Simulation summary

OFR2 predicts that the neutral silver self-interstitial in Au3Ag2In3 (C2/m) (24-atom cell, from the pure elements) (remark: doubtful: it includes the strain energy of another functional's geometry) has a formation energy of 0.48 eV.

PBEsol gives MgZrSb (P4/nmm) a formation energy of -0.59 eV per atom.

HSE06 predicts that a (010) film of MnIr5 (about 11 Å thick) has a density of states within about 0.2 eV of the Fermi level of 0.719 states/eV per atom, a spin polarisation near the Fermi level of 23.83 % and a largest spin moment on one atom of 3.804 μB.

LDA gives a lead-for-aluminum substitution (site 4 of 4) in Al3P2As (P-4m2) (1 in 24) (remark: doubtful) a net spin moment of the cell of 0.000 μB and a largest spin moment on one atom of 0.000 μB.

PBEsol gives Ca6Pd5Ag (Cmmm) a volume of 21.4 Å³ per atom.

When UBC (Cmcm) is measured, a = 3.59, b = 11.978, c = 3.347 Å (X-ray diffraction, on the paper's own axes). r²SCAN gives UBC (Cmcm) a lattice constant a of 3.621 Å, a lattice constant b of 11.91 Å and a lattice constant c of 3.287 Å.

MACE-MPA-0 (machine-learned potential) predicts that a palladium-for-platinum substitution in Ta4Pt (I4/m) (1 in 5) has a substitution energy of 0.82 eV.

LDA gives LaScI2Br2 (Pm) a theoretical band gap of 0.00 eV.